Computed values

tetragonal LaSnN (P4/nmm), on the lattice of LaSnO | r²SCAN | calculated band-gap energy 0.00 eV
rhombohedral Au2SrSnCl6 (R-3) | MACE-MPA-0 (machine-learned potential) (remark: doubtful: it relaxed to a cell whose proportions differ from the given one's by over 8%) | maximum zone-centre phonon frequency ω_max of the modelled cell 231.2 1/cm
monoclinic LiCdInSe3 (Cm), +1.2% biaxial strain in the (001) plane | r²SCAN (remark: without LO-TO splitting) | ω_max(Γ) 363 1/cm
monoclinic SrLuO4 (Cm) | r²SCAN | bulk modulus B 92 GPa
tetragonal Ba4MgAl (P4/mmm) | SevenNet-0 (machine-learned potential) | V/N 48.1 Å3/atom
cubic Sr2AgGa (Fm-3m) | r2SCAN-L | DOS near EF (about ±0.2 eV) 0.829 states/eV per atom | ⟨vF⟩ 4.347 10⁵ m/s
monoclinic La5LuBi2O6 (Cm) | GGA-PBEsol | maximum zone-centre phonon frequency ω_max of the modelled cell 484.1 1/cm | ΔH_mix relative to La3BiO3 (C2/m) and Lu3BiO3 (C2/m) 37.62 meV per atom
TiCu4 (I4/m) | GGA-PBEsol | formation energy per atom -0.10 eV/atom; vs measured: TiCu4 (Pnma): formation enthalpy = -27.65 kJ/mol (calorimetry)
rhombohedral ZnAlAsSe (R3m) | GGA-PBEsol | softest optical mode frequency at q = 0 (negative if unstable) 60.63 1/cm | mean κ_lat (T = 300 K) 17.33 W/m·K | in-plane (⊥ c) lattice thermal conductivity at 300 K 18.21 W/m·K | lattice thermal conductivity (κxx + κyy + κzz)/3 at 300 K with one isotope per element 18.08 W/m·K
orthorhombic ordered ScNbSn0.5Ge0.5 (Imma) | AM05 (remark: doubtful: it includes the strain energy of another functional's geometry) | formation energy per atom -0.54 eV/atom
orthorhombic Mg3Ti3In2 (Amm2) | BEEF-vdW | calculated band-gap energy 0.00 eV
monoclinic Li3PSSe3 (Cm) | HSE (remark: doubtful) | effective mass of electrons 1.01 m0
orthorhombic SrCaSnO4 (Pmc2_1) | PBEsol+D3(BJ) (remark: doubtful) | directionally averaged hole effective mass (harmonic mean) 2.466 m0
monoclinic VMoNbS6 (Cm), -2% biaxial strain in the (001) plane | r²SCAN | DOS near EF (about ±0.2 eV) 0.226 states/eV per atom
orthorhombic ordered Na2AuP0.5Sb0.5 (Amm2) | PET-OMat-S (machine-learned potential) | softest optical mode frequency at q = 0 (negative if unstable) 34.90 1/cm
In2Sb2S3Se3 (R3m), -2% biaxial strain in the (0001) plane | rVV10 (remark: without LO-TO splitting) | ω_max(Γ) 267 1/cm